Formula & Symmetry & System & lab value & Method & Remark & Result \\
\hline
BeCN$_{2}$ & I$\bar{4}$m2 & Ge on the C site, 1 of 9 replaced & - & r2SCAN meta-GGA & - & lattice constant a 2.991 Å; lattice constant c 8.749 Å; mean distance from the doped site to its 2 nearest neighbours 1.644 Å; change in volume per atom 3.544 % \\
Sr$_{2}$Ti$_{2}$O$_{5}$ & P4/mmm & - & - & r2SCAN meta-GGA & - & lattice constant a 3.919 Å; lattice constant c 7.624 Å \\
MgScZrIr & F-43m & - & - & r2SCAN meta-GGA & - & lattice constant a 6.699 Å \\
Co$_{3}$NiP$_{4}$ & Pm & - & - & r2SCAN meta-GGA & - & lattice constant a 5.046 Å; lattice constant b 3.271 Å; lattice constant c 5.561 Å \\
CrPt$_{9}$Ga$_{2}$ & P4/mmm & Si on the Ga site, 1 of 8 replaced & - & r2SCAN meta-GGA & - & lattice constant a 3.901 Å; lattice constant c 11.76 Å; mean distance from the doped site to its 12 nearest neighbours 2.769 Å; change in volume per atom 0.160 % \\
Bi$_{4}$V$_{2}$O$_{11}$ & P$\bar{1}$ & - & - & HSE06 hybrid DFT & - & lattice constant a 5.747 Å; lattice constant b 5.752 Å; lattice constant c 8.268 Å \\
wurtzite ZnO & P6$_{3}$mc & Te on the O site, 1 of 24 replaced & - & r2SCAN meta-GGA & - & lattice constant a 3.273 Å; lattice constant c 5.286 Å; mean distance from the doped site to its 4 nearest neighbours 2.489 Å; change in volume per atom 3.813 % \\
Ni$_{2}$Cu$_{4}$Al$_{9}$ & P$\bar{3}$m1 & Zn on the Cu site (next to 8 Al and 3 Ni), 1 of 12 replaced & - & r2SCAN meta-GGA & - & lattice constant a 4.097 Å; lattice constant c 14.70 Å; mean distance from the doped site to its 11 nearest neighbours 2.623 Å; change in volume per atom 0.550 % \\
Hf$_{4}$C$_{2}$SbAs & P$\bar{6}$m2 & Zr on the Hf site (site 1 of 2), 1 of 16 replaced & - & r2SCAN meta-GGA & - & lattice constant a 3.422 Å; lattice constant c 13.10 Å; mean distance from the doped site to its 3 nearest neighbours 2.361 Å; change in volume per atom 0.245 % \\
BaCuGe$_{3}$ & I4mm & - & - & r2SCAN meta-GGA & - & lattice constant a 4.553 Å; lattice constant c 10.22 Å; density 6.563 g/cm³; mean distance to the nearest neighbour 2.710 Å; shortest distance between two atoms 2.523 Å \\
GaAlPAs & Cm & - & - & DFT (PBEsol) & - & lattice constant a 6.809 Å; lattice constant b 3.932 Å; lattice constant c 6.815 Å; density 3.911 g/cm³; mean distance to the nearest neighbour 2.388 Å; mean distance from P to its 4 nearest neighbours 2.385 Å \\
hexagonal LaH$_{3}$O$_{3}$ & P6$_{3}$/m & - & a = 6.542, c = 3.862 Å (powder XRD), density = 4.445 g/cm³ (hexagonal) & HSE06 hybrid DFT & - & lattice constant a 6.579 Å; lattice constant c 3.831 Å; density 4.392 g/cm³; mean distance to the nearest neighbour 1.188 Å; shortest distance between two atoms 0.959 Å \\
Hf$_{4}$NiSi & I422 & Pt on the Ni site, 1 of 4 replaced & - & r2SCAN meta-GGA & - & lattice constant a 6.448 Å; lattice constant c 5.333 Å; mean distance from the doped site to its 10 nearest neighbours 2.790 Å; change in volume per atom 1.263 % \\
Cu2GaAlTe4 & I-42m & Pb substituting for Cu, 1 in 8 & - & r2SCAN meta-GGA & - & lattice constant a 6.164 Å; lattice constant c 12.15 Å; mean distance from the doped site to its 4 nearest neighbours 3.032 Å; change in volume per atom 5.281 % \\
Fe$_{2}$ZnAl & P4/mmm & - & - & r2SCAN meta-GGA & - & lattice constant a 3.633 Å; lattice constant c 3.848 Å; density 6.673 g/cm³; mean distance to the nearest neighbour 2.569 Å; mean distance from Fe to its 12 nearest neighbours 2.620 Å \\
V$_{2}$CdCl$_{6}$ & C2/m & - & - & r²SCAN+rVV10 & not the ground state & lattice constant a 13.20 Å; lattice constant b 3.678 Å; lattice constant c 8.619 Å; density 3.477 g/cm³; mean distance to the nearest neighbour 2.502 Å; β of the conventional cell 102.8 ° \\